Calculated properties

compound & space group & system & theory & remark & result & observed \\
\hline
1T-HfS2 & P-3m1 & -0.5% biaxial strain in the (0001) plane & PBE+D3(BJ) & - & energy relative to the unstrained cell 0.811 meV/atom; mean in-plane stress, positive in tension -0.866 GPa & - \\
wurtzite GaAs & P6$_3$mc, no. 186 & - & PET-OMAD-S (machine-learned potential) & without LO-TO splitting & highest zone-center phonon frequency 254 cm-1 & GaAs (P63mc): highest zone-centre phonon 267 cm⁻¹ (nanostructure, Raman scattering at room temperature) \\
GaPt$_7$ & Fm$\bar{3}$m, no. 225 & - & PBEsol & - & formation energy -0.22 eV/atom & - \\
ordered Ge$_{0.25}$Si$_{0.75}$O$_2$ & Cmmm, no. 65 & - & PBEsol & - & longest distance from Si to its first shell of neighbours 1.846 Å & - \\
ordered In$_{0.75}$Ga$_{0.25}$Se$_{0.75}$S$_{0.25}$ & P3m1, no. 156 & biaxially strained by -3% in the (0001) plane & r²SCAN+rVV10 & - & calculated smallest direct gap 1.543 eV & - \\
ScGa2AlO6 & R3 & +3% biaxial strain in the (0001) plane & HSEsol & - & calculated band gap 4.67 eV & - \\
VWCr2N2 & P4mm & - & r²SCAN & doubtful: it includes the strain energy of another functional's geometry & formation energy -0.48 eV/atom & - \\
Pd$_3$Pt$_3$GeSi$_2$ & P$\bar{6}$, no. 174 & - & PBE & - & formation energy -0.64 eV/atom & - \\
InAlO3 & R3m & - & GW (G0W0@PBE) & - & calculated band gap 3.96 eV & - \\
CdHgAsI & R3m, no. 160 & -3% (0001) biaxial strain, out-of-plane dimension fixed & LDA & - & energy relative to the unstrained cell 23.22 meV/atom; mean in-plane stress, positive in tension -4.162 GPa & - \\
ZrSi$_2$CGe$_2$ & P3m1, no. 156 & - & PW91 & doubtful: it includes the strain energy of another functional's geometry & formation energy 0.16 eV/atom & - \\
L12 Fe3Ga & Pm-3m & no spin & r²SCAN & - & density of states within about 0.4 eV of the Fermi level 2.260 states/eV per atom; energy relative to the ferromagnetic start 1097 meV per Fe atom & - \\
β-TaNO & - & -0.75% strain applied along the [100] axis & HSE06@PBE & - & calculated band gap 3.26 eV & unstrained TaNO (P21/c): band gap 2.5 eV \\
NaVPO$_5$ & C2/c, no. 15 & magnetic ordering: ferromagnetic & PBEsol & - & density of states within about 0.4 eV of the Fermi level 0.248 states/eV per atom; spin polarisation near the Fermi level 97.77 % & - \\
SnSSe & P3m1 & +1.2% uniaxial strain along [1-100] & PBE+D3(BJ) & doubtful & hole mass (harmonic mean over directions) 0.691 m_e & - \\
cubic CsSrBr3 & Pm-3m & - & PBE & - & shear modulus (Hill average) 8.10 GPa; Young's modulus (Hill average) 20.92 GPa; elastic constant C11 38.85 GPa; elastic constant C12 5.70 GPa; elastic constant C44 4.79 GPa & - \\